DFT results

[rev-vdW-DF2] InScH2F2 (R3m): volume = 15.7 Å³ per atom
[PBEsol] ZnCu2P2 (I4/mmm), on the lattice of LiCu2P2: mean NN distance = 2.369 Å, avg. NN distance at the Zn site (16 neighbors) = 2.982 Å
[r2SCAN] Bi2Sn2Ni3 (C2/m), (010) biaxial strain, ε = -1%: volume = 19.1 Å³ per atom
[rev-vdW-DF2] Al2CTe (R3m): E_form = 0.01 eV/atom
[LDA] Se2SiO6 (P21/c) (remark: doubtful): electron band mass = 1.15 m_e
[PBEsol] Al2GaScN4 (Pm) (remark: doubtful): m_h* (harmonic average over directions) = 1.480 m_e
[r2SCAN] cubic CsSnBr3 (Pm-3m): electron band mass = 0.13 m_e
[r2SCAN] Pd2PtFe (Fm-3m), at 4 GPa: D(E) averaged from about 0.2 eV below to about 0.2 eV above E_F = 0.675 states/eV per atom, Fermi velocity averaged over the Fermi surface = 3.391 10⁵ m/s, near-E_F spin polarization = -35.17 %, largest single-site spin moment (m_max) = 3.479 μ_B
[rev-vdW-DF2] NiBr2 (nickel(II) bromide) (P42/mnm), at the lattice parameters of CrBr2 (remark: without LO-TO splitting): highest phonon wavenumber at q = 0 (without LO–TO splitting) = 205 cm⁻¹
[HSE06@PBE] NbTaSb2O10 (Pm), (001) biaxial strain, ε = +2.4%: calculated minimum vertical band gap = 2.717 eV
[TPSS] Heusler SnMnNi2 (Fm-3m): net magnetization = 1.01 Bohr magnetons per atom [lab value: saturation moment per atom = 1.05 μB (L2_1 Heusler)]
[PBEsol] Al4Sb3P (P-43m): wavenumber of the lowest-lying optical phonon at the Brillouin zone centre (negative if imaginary) = 65.26 cm⁻¹
[EAM (force field)] Ni7PdCoFe3 (Pmm2): B_0 = 153 GPa
[PBEsol] ZnPb2F6 (I4/mmm): calculated minimum vertical band gap = 3.913 eV
[PBE] NbTaV2O8 (Immm), +0.8% strain applied along the [001] axis: volume = 11.3 Å³ per atom
[PBE] TaSi7C8 (R3m), +1.6% strain applied along the [0001] axis (remark: doubtful: the average over energy may be far from the value at the Fermi level itself, and can even change the other way): D(E) averaged from about 0.4 eV below to about 0.4 eV above E_F = 0.148 states/eV per atom
[PBE] Sn3Bi2 (Pn-3m), +4.5% uniaxial strain along [111]: strain energy per atom = 1.074 meV per atom, uniaxial stress σ (positive in tension) = 0.174 GPa
[PBE] Sn3PO4F3 (R3): cell length a = 12.33 Å, cell parameter along the c axis = 4.720 Å, D_calc = 4.074 g/cm^3, mean NN distance = 1.865 Å, smallest first-neighbour distance of fluorine = 2.123 Å, first-shell F bond distance (max.) = 2.326 Å [lab value: a = 11.87, c = 4.69 Å (diffraction)]
[PET-OMat-S (machine-learned potential)] famatinite Cu3SbS4 (I-42m), +1.5% biaxial strain in the (100) plane: strain energy per atom = 1.755 meV per atom, avg. in-plane stress (+ = tension) = 0.977 GPa
[SevenNet-l3i5 (machine-learned potential)] Cd2Zn2Se3Te (Pmm2): G_VRH = 16.95 GPa, VRH-averaged elastic modulus E = 45.41 GPa, isotropic Poisson ratio (VRH) = 0.340, aggregate compressional wave velocity V_P = 3.623 km s⁻¹, polycrystalline transverse sound velocity = 1.784 km s⁻¹, elastic-constant Debye temperature T_D = 196.2 K
[PBEsol] GeBiSbTe4, two-dimensional structure, in-plane strain: +3%, biaxial (remark: doubtful): electron affinity χ = 4.74 eV
[PBEsol] ZrSi2C3 (I-4m2): E_form = -0.01 eV/atom
[rSCAN] GeSi3C6 (Cm), +2% biaxial strain in the (001) plane, other dimensions held: D(E) averaged from about 0.2 eV below to about 0.2 eV above E_F = 0.150 states/eV per atom
[GLLB-SC] GeSiC2 (P-4m2), (001) biaxial strain, ε = -1.5%: m_h* (harmonic average over directions) = 0.438 m_e
[AM05] Al2GaInN4 (Cm) (remark: doubtful: it includes the strain energy of another functional's geometry): E_form = -0.85 eV/atom
[PBE] WHfN2 (P-3m1): electronic density of states at the Fermi level N(E_F) = 0.182 states/eV per atom, Fermi velocity averaged over the Fermi surface = 4.160 10⁵ m/s
[MACE-MPA-0 (machine-learned potential)] GaAlO3 (R-3c): volume = 9.5 Å³ per atom
[PW91] InScY2N4 (I-4m2), (001) biaxial strain, ε = +3%: electron band mass = 0.36 m_e
[PBE+U] gamma-HMnO2 (P21/c), at 8 GPa: calculated minimum vertical band gap = 1.600 eV
[PBEsol] CdBeSSe (Pmm2): static relative permittivity = 9.7
[rev-vdW-DF2] SnZnCu2O4 (P4mm): D_calc = 5.375 g/cm^3, mean NN distance = 2.001 Å, cell length a = 3.867 Å, cell parameter along the c axis = 7.752 Å, avg. NN distance at the Zn site (4 neighbors) = 1.978 Å
[r2SCAN+D3(BJ)] GaAl3P2Sb2 (P-4m2), +3% biaxial strain in the (001) plane, other dimensions held: electron band mass = 0.21 m_e